GGA-PBEsol run on Mo4W2Si3 (space group C2) finished: reflectance at 589 nm = 53.62 %, refractive index at 589 nm = 4.491, extinction coefficient at 589 nm = 2.929, refractive index at 193 nm = 1.186, extinction coefficient at 193 nm = 2.435
WC run on InSn3 (0001) surface (space group P63/mmc), thickness t = 8.2 Å (remark: doubtful) finished: density of states within about 0.2 eV of the Fermi level = 0.691 states/eV per atom
r²SCAN+D3(BJ)+SOC run on Nb2Ru3Al (110) surface (space group P4/mmm), thickness t = 8.8 Å (remark: doubtful) finished: density of states within about 0.2 eV of the Fermi level = 0.476 states/eV per atom
r²SCAN run on AuGa (space group Pnma) finished: lattice constant a = 6.111 Å, lattice constant b = 3.655 Å, lattice constant c = 6.353 Å; vs measured: a = 6.267, b = 3.421, c = 6.397 Å (diffraction, on the paper's own axes)
HISS run on Ti2NbAl5 (100) surface (space group I4/mmm), thickness t = 5.9 Å finished: density of states within about 0.2 eV of the Fermi level = 0.384 states/eV per atom
r²SCAN run on Ni4Zn (space group R-3m), V_Zn^0 center, 35-site supercell finished: density of states within about 0.4 eV of the Fermi level = 1.035 states/eV per atom, spin polarisation near the Fermi level = -65.35 %, net spin moment of the cell = 17.38 μB, largest spin moment on one atom = 0.801 μB
mBEEF run on Pd4Cu3Sn2 (space group C2/m) finished: density of states within about 0.4 eV of the Fermi level = 0.304 states/eV per atom
r²SCAN run on BiSb3SeTe5, Mg_Sb center (site 2 of 3) in a sheet, substituted fraction x = 1/6 finished: lattice constant a = 4.251 Å, lattice constant b = 7.395 Å, height between the outermost atoms = 7.475 Å, mean distance from the doped site to its 6 nearest neighbours = 2.994 Å, change in area per atom = -0.937 %